HoBaLi$_3$O$_4$ (Pnma) | r2SCAN meta-GGA | heat of formation: -2.6 eV per atom
MoTa$_2$O$_7$ (Cm) | r²SCAN+U | heat of formation: -2.8 eV per atom
Ag$_5$S$_3$ (I4/m) | r²SCAN+rVV10 | heat of formation: -0.1 eV per atom
In$_3$YSr$_2$Ge$_2$O$_{12}$ (I4$_1$/acd), treated as non-magnetic | r2SCAN meta-GGA | heat of formation: -2.4 eV per atom
BiIn3Te6 (P21/m) | r²SCAN+rVV10 | heat of formation: -0.4 eV per atom
W$_2$ScN$_5$ (P$\bar{1}$) | r2SCAN meta-GGA | heat of formation: -0.9 eV per atom
Y2Ti2Si3 (R-3m) | r2SCAN meta-GGA | heat of formation: -0.5 eV per atom
calcium magnesium oxide (Pmn2$_1$) | r2SCAN meta-GGA | heat of formation: -3.0 eV per atom
tiemannite (mercury selenide) | r²SCAN+rVV10 | heat of formation: -0.2 eV per atom; vs expt.: formation enthalpy -59.5 kJ/mol (298 K)
Ta4Si (P42/m) | r2SCAN meta-GGA | heat of formation: -0.3 eV per atom
Ga$_2$ZnSiN$_4$ (I$\bar{4}$2m) | r2SCAN meta-GGA | heat of formation: -0.8 eV per atom
Bi$_3$O$_4$ (Fm$\bar{3}$m) | r²SCAN+rVV10 | heat of formation: -1.0 eV per atom
α-chromium tetrafluoride | r²SCAN+U+rVV10 | heat of formation: -2.6 eV per atom; vs expt.: formation enthalpy -1203 kJ/mol, or -2.493 eV per atom (give or take 0.027, at 298 K, from gas-phase and heterogeneous equilibria)
InTiC (P2$_1$/m) | r2SCAN meta-GGA | heat of formation: -0.6 eV per atom
GaCl2F (Cmc21) | r²SCAN+rVV10 | heat of formation: -1.8 eV per atom
PtO (Pmmm) | r2SCAN meta-GGA | heat of formation: -0.4 eV per atom; vs expt.: PtO (P42/mmc): formation enthalpy -71.6 kJ/mol (298 K)
Zn$_2$AlO$_6$As (Cm) | r²SCAN+rVV10 | heat of formation: -2.0 eV per atom
IrGdO$_3$ (R$\bar{3}$) | r2SCAN meta-GGA | heat of formation: -2.0 eV per atom
Mn$_4$CsNCl$_6$ (Pm) | r²SCAN+U+rVV10 | heat of formation: -1.5 eV per atom
TbInSiO5 (C2/c) | r2SCAN meta-GGA | heat of formation: -3.0 eV per atom
MoYSbO$_7$ (R$\bar{3}$) | r²SCAN+rVV10 | heat of formation: -2.4 eV per atom
Tc$_6$Cu$_4$Sr$_7$O$_{21}$ (P$\bar{1}$) | r²SCAN+U | heat of formation: -2.2 eV per atom
UAu$_2$Te$_6$ (P2$_1$/m) | r²SCAN+rVV10 | heat of formation: -0.3 eV per atom
AlScZn$_2$S$_5$ (R3m) | optB86b-vdW | heat of formation: -1.2 eV per atom
YSi2 (R-3m) | r2SCAN meta-GGA | heat of formation: -0.6 eV per atom
IrCaO$_4$ (P2/c) | HSE06 hybrid DFT | heat of formation: -1.4 eV per atom
Fe4Be21B3 (R-3m) | r2SCAN meta-GGA | heat of formation: -0.1 eV per atom
In$_2$NiO$_5$ (C2/m) | r²SCAN+U | heat of formation: -1.4 eV per atom
Cs$_2$Se$_2$O$_7$ (P1) | r2SCAN meta-GGA | heat of formation: -1.2 eV per atom
MoMgO (P4/nmm) | r2SCAN meta-GGA | heat of formation: -1.9 eV per atom
Pt$_2$O$_5$Se (P2$_1$/m) | r²SCAN+rVV10 | heat of formation: -0.6 eV per atom
Be$_2$Zn$_2$MgTe$_5$ (C2) | r²SCAN+rVV10 | heat of formation: -0.6 eV per atom